First-principles data

When A-type Lu2O3 (+1.5% isotropic strain within the (0001) plane) is calculated with PBE, the calculated energy gap is 3.88 eV. In experiments on unstrained Lu2O3 (cubic, Ia-3), the band gap is 5.8 eV.
We ran HSE06@PBE on ordered Ge0.5Si0.5C in P-6m2 (under uniaxial strain of +1% in the [0001] direction, other dimensions fixed) and found that its calculated energy gap is 2.14 eV.
When Ge4OS3 in Pm is calculated with SCAN, the calculated energy gap is 1.08 eV.
When a nanosheet of CoNiBr4 (in-plane strain: +2.25%, biaxial) is calculated with PBE (remark: doubtful), the calculated energy gap is 0.51 eV.
We ran vdW-DF-C09 on Mg2ZnO3 in Pmmm (under 1.5 GPa) and found that its calculated energy gap is 2.47 eV.
When ordered Ga0.75Al0.25N in Cm is calculated with HSE06@PBE, the calculated energy gap is 3.49 eV. Experiment gives Ga0.75Al0.25N (alloy) an optical gap of 4.2 eV (film, nanostructure, 10 K, approximate absorption edge, waveguide layer in GaN quantum dot heterostructure, photoluminescence excitation).
We ran revPBE on Li2VO3 in Cc (ferromagnetic order) and found that its calculated energy gap is 0.00 eV.
When Ga3PAs2 in P3m1 (+0.75% biaxial strain in the (0001) plane) is calculated with r2SCAN, the calculated energy gap is 0.96 eV.
We ran PBE on Nb4Pd3P8 in P-4m2 (under 12 GPa) and found that its calculated energy gap is 0.00 eV.
When ordered Zr0.5Ti0.5Ge in Amm2 (-1% isotropic strain within the (001) plane) is calculated with LDA, the calculated energy gap is 0.00 eV.
We ran PBE on BaTe in Fm-3m (on the lattice of SrTe) and found that its calculated energy gap is 1.31 eV.
When MgCdZn2Te4 in Pm is calculated with PBE0, the calculated energy gap is 2.47 eV.
When quartz-type BPO4 (+3% isotropic strain within the (0001) plane) is calculated with BLYP+D3, the calculated energy gap is 7.15 eV.
When GaAl2PAs2 in P3m1 is calculated with GW (G₀W₀@PBE), the calculated energy gap is 1.79 eV.
When Sn3HfF10 in Pmmm (under 12 GPa) is calculated with PBE0@PBE, the calculated energy gap is 3.84 eV.
When rutile TiO2 in P42/mnm (+3% uniaxial strain along [001]) is calculated with HSE06, the calculated energy gap is 3.34 eV. Experimentally, unstrained TiO2 (rutile, P42/mnm) has a band gap of 3.0 eV (direct).
When beta′-TaRu (P4/mmm before relaxation) is calculated with PBEsol, the calculated energy gap is 0.00 eV.
We ran SCAN on Ga2AlP3 in P3m1 (under uniaxial strain of -1% in the [0001] direction) and found that its calculated energy gap is 1.81 eV.
We ran rev-vdW-DF2 on W3N8 in Cmmm (+1% isotropic strain within the (100) plane) and found that its calculated energy gap is 0.00 eV.
When zinc blende ZnS in F-43m (+2% isotropic strain within the (001) plane) is calculated with PBE, the calculated energy gap is 1.84 eV. In experiments on unstrained ZnS (zincblende, F-43m), the band gap is 3.68 eV (300 K).
We ran WC on TaNbW2S8 in Pm and found that its calculated energy gap is 0.00 eV.
When ZrNbMo2N4 in P2/m is calculated with rev-vdW-DF2, the calculated energy gap is 0.00 eV.
We ran LAK on Hf3ScN4 in Pm-3m and found that its calculated energy gap is 0.00 eV.
We ran PBE+D3(BJ) on a nanosheet of Zr4Se3S3Te2 and found that its calculated energy gap is 0.00 eV.
When Hf2GeO6 in P-3m1 is calculated with PBEsol, the calculated energy gap is 2.18 eV.
We ran PBE on rutile-type CaBr2 in P42/mnm (-1% uniaxial strain along [110]) and found that its calculated energy gap is 4.44 eV.
When Cs2CuScI6 in Fm-3m (fixed Cs2CuAlI6 cell) is calculated with WC, the calculated energy gap is 1.66 eV.
We ran HSE06 on Sc2Mn2N3Cl3 in P-6m2 and found that its calculated energy gap is 0.00 eV.
We ran HSEsol on Y2Al3BN6 in Cm (under 3 GPa) and found that its calculated energy gap is 3.31 eV.
When α-cristobalite GeO2 (-0.8% isotropic strain within the (110) plane) is calculated with PBEsol, the calculated energy gap is 3.37 eV. Measurements on unstrained GeO2 (rutile, P42/mnm) find a band gap of 4.68 eV.
When Pb2HfTiO6 in Pmm2 (+0.75% uniaxial strain along [010]) is calculated with r2SCANh, the calculated energy gap is 3.49 eV.
When cubic BaZrO3 (-2.25% isotropic strain within the (001) plane) is calculated with GW (G₀W₀@PBEsol), the calculated energy gap is 4.67 eV. As measured, unstrained BaZrO3 (Pm-3m) has a band gap of 5.02 eV (powder, diffuse reflectance).